Volume: calculated and measured

Tm4(Te4O10)(SO4)4 (P-1). Measurements give 14.35 Å³/atom (100 K, diffraction). Calculations give 14.64 Å³/atom with r²SCAN.

C46H54Si2 (P-1). Measurements give 9.48 Å³/atom (123 K, diffraction). Calculations give 9.31 Å³/atom with PET-MAD-S 1.6+D3(BJ) (machine-learned potential) and 9.158 Å³/atom with rVV10.

TbHg (Pm-3m). Measurements give 24.88 Å³/atom (diffraction) and 25.12 Å³/atom (diffraction). Calculations give 26.08 Å³/atom with PET-OMat-S (machine-learned potential), 25.11 Å³/atom with PBEsol and 25.48 Å³/atom with r²SCAN.

perovskite SrCoO3. Experiment gives 11.23 Å³/atom (diffraction). Calculations give 11.25 Å³/atom with PBE, 11 Å³/atom with r²SCAN and 10.76 Å³/atom with PBEsol.

C8H8Br4 (P21/c). In the lab it is 13.40 Å³/atom (173 K, diffraction). Calculations give 13.14 Å³/atom with HSE06+D3(BJ), 12.92 Å³/atom with r²SCAN+rVV10+SOC and 12.97 Å³/atom with rVV10.

LuRu (Pm-3m). Measurements give 18.45 Å³/atom (diffraction). Calculations give 18.39 Å³/atom with HSE06, 17.18 Å³/atom with LDA and 17.78 Å³/atom with PBEsol.

C14 HfMn2 (P63/mmc). Experiment gives 14.79 Å³/atom (diffraction). Calculations give 15.84 Å³/atom with r²SCAN, 18.2 Å³/atom with HSE06 and 14.11 Å³/atom with PBE.

Rb2MnSe2 (Ibam). In the lab it is 33.13 Å³/atom (diffraction). Calculations give 31.66 Å³/atom with PBEsol, 33.72 Å³/atom with HSE06 and 34.12 Å³/atom with PBE.

KRuO4 (I41/a). In the lab it is 17.03 Å³/atom (diffraction). Calculations give 17.68 Å³/atom with HSE06, 16.78 Å³/atom with r²SCAN and 17.94 Å³/atom with PBE.

D023 MnPd3 (I4/mmm). In the lab it is 14.83 Å³/atom (diffraction). Calculations give 15.08 Å³/atom with PBE, 14.86 Å³/atom with r²SCAN and 14.37 Å³/atom with PBEsol.

C4H4ON2S (P-1). Measurements give 10.68 Å³/atom (90 K, diffraction) and 10.69 Å³/atom (100 K, diffraction). Calculations give 10.4 Å³/atom with r²SCAN+rVV10.

C8H20AuF6N4P (C2/m). In the lab it is 9.40 Å³/atom (90 K, diffraction). Calculations give 9.118 Å³/atom with rVV10, 9.035 Å³/atom with r²SCAN+D3(BJ) and 9.354 Å³/atom with SevenNet-l3i5+D3(BJ) (machine-learned potential).

C10H6Se2 (P-1). Measurements give 12.25 Å³/atom (298 K, diffraction). Calculations give 11.75 Å³/atom with PET-OMat-S+D3(BJ) (machine-learned potential), 11.63 Å³/atom with rVV10 and 11.62 Å³/atom with r²SCAN+D3(BJ).

distorted rutile CrF2 (P21/c). Measurements give 12.96 Å³/atom (diffraction). Calculations give 13.94 Å³/atom with PBE and 13.9 Å³/atom with PBE+U.

Tl4SnS3 (P4/ncc). In the lab it is 27.26 Å³/atom (diffraction). Calculations give 28.56 Å³/atom with r²SCAN and 27.15 Å³/atom with r²SCAN+rVV10.

Hf3As (C2/c). Experiment gives 19.83 Å³/atom (diffraction). Calculations give 19.93 Å³/atom with r²SCAN.